We ran GGA-PBEsol on Ti4AlC3 in P6_3/mmc and found that its bulk modulus is 184 GPa.
We ran HSE on BaMg2Sb2 in P-3m1 and found that its volume is 32 Å³ per atom. Measurements on BaMg2Sb2 (P-3m1) find a volume of 31.92 Å³/atom (diffraction).